## Mg2ScCu [F-43m], on the lattice of Mg2ScPd
r²SCAN results
dimensionless electron–phonon coupling λ_el-ph: 0.258
300 K electron mean free path: 8.429 nm

## NaRuPb₂O₆ [R3]
GGA-PBEsol results
remark: without LO-TO splitting
highest phonon wavenumber at q = 0 (without LO–TO splitting): 604 cm⁻¹

## La₃YAl₈ [P3m1]
vdW-DF-C09 results
DOS within ~0.4 eV of E_F: 0.614 states/eV per atom

## Sc₃Ir₂In [P4/mmm]
GGA-PBEsol results
DOS within ~0.2 eV of E_F: 0.402 states/eV per atom
isotropic shear modulus μ (Hill approximation): 51.68 GPa
E_Hill: 133.8 GPa
c11: 231.9 GPa
c12: 62.80 GPa
c13: 94.10 GPa

## SbBN₂ [P4̄m2], using the AlBN₂ cell parameters
optB88-vdW results
DOS within ~0.2 eV of E_F: 0.386 states/eV per atom
Fermi velocity averaged over the Fermi surface: 3.843 10⁵ m/s

## InGa3Al2P6 [P3m1]
r²SCAN results
hole effective mass (harmonic mean over directions): 0.375 m₀

## Si₃N₂O₃ [Cmcm]
MACE-MPA-0 (machine-learned potential) results
remark: without LO-TO splitting
highest phonon wavenumber at q = 0 (without LO–TO splitting): 912 cm⁻¹

## BaPtP [P6̄m2]
GGA-PBEsol results
phonon-limited basal-plane resistivity at 300 K: 33.10 uOhm cm
ρ_ph(300 K) along c: 609.2 uOhm cm
dimensionless electron–phonon coupling λ_el-ph: 0.824
300 K electron mean free path: 3.421 nm

## PdIn₂ [P4/nmm]
GGA-PBEsol results
ΔE_f: -0.3 eV/atom

## Rb₂TlInO₄ [P2/m], +1% (010) biaxial strain
r²SCAN+D3(BJ)-ATM results
remark: without LO-TO splitting
highest phonon wavenumber at q = 0 (without LO–TO splitting): 464 cm⁻¹

## Li₄Sr₃SnSiN₆ [Cm]
r²SCAN+rVV10 results
conduction-band effective mass: 0.36 m₀

## SrZnWO₅ [C2/c]
r²SCAN+D3(BJ)-ATM results
volume: 13 Å^3/atom

## ordered Zn₀.₈Hg₀.₂O [I4/m]
LDA results
lowest q = 0 optical phonon frequency ν_opt (minus sign if imaginary): 67.65 cm⁻¹

## TaNb6Au [Pm-3]
r²SCAN results
volume: 18 Å^3/atom

## Sc₂InN₃ [C2/m]
mTASK results
theoretical VBM–CBM gap: 1.9 eV

## ordered Sn₀.₂₅Ge₀.₂₅Si₀.₅O₂ [P2/m]
GGA-PBEsol results
volume: 9 Å^3/atom

## Ti₂TaMoSi₄ [Pmm2]
rSCAN results
remark: doubtful: it includes the strain energy of another functional's geometry
ΔE_f: -0.3 eV/atom

## CsCl-type PtAl
PET-OMAD-S (machine-learned potential) results
remark: without LO-TO splitting
highest phonon wavenumber at q = 0 (without LO–TO splitting): 226 cm⁻¹

## ordered Mg₀.₅Zn₀.₅SiSb₁.₅P₀.₅ [P1], [001] axis strained uniaxially by -0.8%
PET-MAD-S 1.6+D3(BJ) (machine-learned potential) results
remark: without LO-TO splitting
highest phonon wavenumber at q = 0 (without LO–TO splitting): 440 cm⁻¹

## Ga₂Se₂Te [I4₁md]
GGA-PBEsol results
remark: without LO-TO splitting
highest phonon wavenumber at q = 0 (without LO–TO splitting): 283 cm⁻¹

## ScIr₂Ga [Fm3̄m]
HSE06 results
remark: without LO-TO splitting
highest phonon wavenumber at q = 0 (without LO–TO splitting): 300 cm⁻¹

## CaNiSi₂ [C2/m]
r²SCAN results
DOS within ~0.4 eV of E_F: 0.310 states/eV per atom
maximum zone-centre phonon frequency ω_max of the modelled cell: 375.2 cm⁻¹

## TiAlO3 [R-3], -0.5% biaxial strain in the (0001) plane
HSE06 results
remark: doubtful: the cells may be in different spin or electronic states, so their differences needn't come from the stated change
highest spin moment of any atom: 0.876 μ_B

## BaBiO₃ [R3]
HSE06 results
theoretical VBM–CBM gap: 2.8 eV

## PbLaAgSeTe₂ [Cmcm]
HSE06 results
theoretical VBM–CBM gap: 1.6 eV

## orthorhombic ZnGeN₂, [100] axis strained by +2%, remaining dimensions unchanged
r²SCAN results
remark: without LO-TO splitting
highest phonon wavenumber at q = 0 (without LO–TO splitting): 771 cm⁻¹
measured: unstrained ZnGeN2 (Pna21): highest zone-centre phonon 785.9 cm⁻¹ (single crystal, polarized micro-Raman)

## CrFeF₆ [R3̄]
r²SCAN results
remark: not the ground state; doubtful
conduction-band effective mass: 4.33 m₀

## ordered NbMo₂.₅W₀.₅ [I4/mmm]
GGA-PBEsol results
bulk modulus B: 261 GPa

## ordered Al₀.₅Ga₁.₅NAs [P3m1]
LDA results
volume: 16 Å^3/atom

## ordered Mo₀.₅W₀.₅O₃ [P4/n]
AM05 results
maximum zone-centre phonon frequency ω_max of the modelled cell: 1040 cm⁻¹

## 3R delafossite YCuO₂
LDA results
volume: 15 Å^3/atom

## SrMgSe₂ [R3̄m], +0.5% (0001) biaxial strain
PBEsol0 results
theoretical VBM–CBM gap: 3.7 eV